formula  space group  system  method  remark  result  expt.
Si  -  nanosheet  DFT (r2SCAN)  without LO-TO splitting  top zone-centre optical mode 601 cm⁻¹  -
WMoS4  P-6m2  +2% biaxial strain in the (0001) plane  hybrid DFT (HSE06)  -  theoretical E$_{gap}$ 1.1 eV  unstrained WMoS4 (alloy, P63/mmc): band gap = 1.4 eV (photoluminescence at ambient conditions)
Cs$_2$MnW$_3$O$_{12}$  #166  -  PBE+U  -  unit cell dimension a 7.377 angstrom; cell parameter along the c axis 17.57 angstrom  -
GeSi$_2$N$_4$  #6  under uniaxial strain of +1.5% in the [010] direction  DFT (PBEsol)  -  unit cell dimension a 7.715 angstrom; cell length b 3.011 angstrom; cell parameter along the c axis 7.747 angstrom; mass density 3.926 g/cm^3; mean NN distance 1.752 angstrom; distance from silicon to the closest atom in its first coordination shell 1.724 angstrom  -
PbSi$_4$C$_3$Ge$_2$  #156  -  MACE-MPA-0 (machine-learned potential)  -  wavenumber of the lowest-lying optical phonon at the Brillouin zone centre (negative if imaginary) 16.49 cm⁻¹  -
NbSn$_2$S$_3$Se$_3$  #156  -  DFT (PBE)  -  mean density of states in a window of roughly ±0.2 eV centred on E$_F$ 0.258 states/eV per atom  -
Ta  Im-3m  -  DFT (LDA)  -  incompressibility 218 GPa  bulk modulus = 190 GPa (298 K)
TaNbO5  Pm  -  MACE-MPA-0 (machine-learned potential)  doubtful  mean atomic volume 14 Å^3/atom  -
wurtzite AlP  #186  -2.4% equibiaxial strain in (11$\bar{2}$0)  WC  -  harmonic average of the effective mass of holes over crystal directions 0.386 m_e; strain energy E$_s$ 12.34 meV/atom; mean in-plane stress σ$_∥$ (positive = tensile) -3.952 GPa  -
PbHgSe2  -  sheet, +1.5% biaxial strain in its plane  HSE03  doubtful  conduction band minimum below the vacuum level 5.7 eV  -
LaScNb$_2$O$_8$  #82  -  DFT (PBE)  -  mean atomic volume 13 Å^3/atom  -
CuPt-ordered Ga2PAs  R3m  +0.75% biaxial strain in the (11-20) plane  DFT (PBEsol)  -  strain energy E$_s$ 1.242 meV/atom; mean in-plane stress σ$_∥$ (positive = tensile) 1.233 GPa  -
Sc3GaN4  P4/mmm  -  DFT (PBEsol)  -  mean atomic volume 11 Å^3/atom  -
BeCd$_2$Se$_2$Te  #156  -  DFT (PBE)  without LO-TO splitting  top zone-centre optical mode 496 cm⁻¹  -
HfZrN$_2$  #12  under uniaxial strain of -1.2% in the [010] direction  DFT (PBE)  -  mean atomic volume 12 Å^3/atom  -
CdHgZn2S4  Cm  -  DFT (PBE)  -  m$_e$* 0.11 m_e  -
2H-ScCuO$_2$  -  +2.4% equibiaxial strain in (10$\bar{1}$0), other strain components zero  PET-OMat-S+D3(BJ) (machine-learned potential)  without LO-TO splitting  top zone-centre optical mode 676 cm⁻¹  -
K$_2$S$_3$  #36  -  PET-MAD-S 1.6 (machine-learned potential)  without LO-TO splitting  top zone-centre optical mode 462 cm⁻¹  -
InMnO$_3$  #194  -  DFT (PBE)  -  mean density of states in a window of roughly ±0.2 eV centred on E$_F$ 0.173 states/eV per atom; near-E$_F$ spin polarization 36.21 %  -
tetragonal ZrAl$_3$  -  -  PET-OMat-S (machine-learned potential)  -  c$_{44}$ 76.98 GPa; VRH Poisson's ratio 0.198; aggregate compressional wave velocity V$_P$ 7.021 km/s; v$_t$ (polycrystal) 4.309 km/s; Debye temperature from elastic constants 545.9 K  C44 = 87.2 GPa (295 K), Poisson's ratio = 0.19 (single crystal), Debye temperature = 575 K (from elastic constants, from measured room-temperature elastic constants)
PtNiCu2  C2/m  +3% biaxial strain in the (010) plane, other dimensions held  PET-OMat-S (machine-learned potential)  -  strain energy E$_s$ 25.95 meV/atom; mean in-plane stress σ$_∥$ (positive = tensile) 10.21 GPa  -
TiTaRuAl  #99  cell parameters taken from TiTaRuCo  DFT (r2SCAN)  -  mean density of states in a window of roughly ±0.2 eV centred on E$_F$ 0.946 states/eV per atom; ⟨v$_F$⟩ 1.923 10⁵ m/s  -
B2 AlNi  -  +3% equibiaxial strain in (111)  DFT (PBE)  -  mean atomic volume 13 Å^3/atom  unstrained AlNi (Pm-3m): volume = 11.96 Å³/atom (diffraction)
GeSi$_9$  #82  -2.4% equibiaxial strain in (001), other strain components zero  HSEsol  -  theoretical E$_g$^dir 1.524 eV  -